{"formula": "LuCmV2O8", "sg": "I-4m2, No. 119", "xc": "r²SCAN shifted to the HSE06 gap", "ordinary-ray index of refraction at a wavelength of 589 nm": 2.06, "c-axis refractive index at 589 nm": 2.22}
{"formula": "FeGe", "sg": "Pnma, No. 62", "xc": "HSE06", "calculated E_gap [eV]": 0.00, "measured": "FeGe (hexagonal kagome (CoSn type), P6/mmm): band gap = 0 eV (metallic, no gap)"}
{"formula": "KLiFeBr4", "sg": "I-4", "xc": "r²SCAN+U+rVV10 shifted to the HSE06 gap", "ordinary-ray index of refraction at a wavelength of 589 nm": 1.74, "c-axis refractive index at 589 nm": 1.66}
{"formula": "Hf2Fe5AlB2", "sg": "P4/mbm", "xc": "r²SCAN", "E_form [eV atom⁻¹]": -0.31}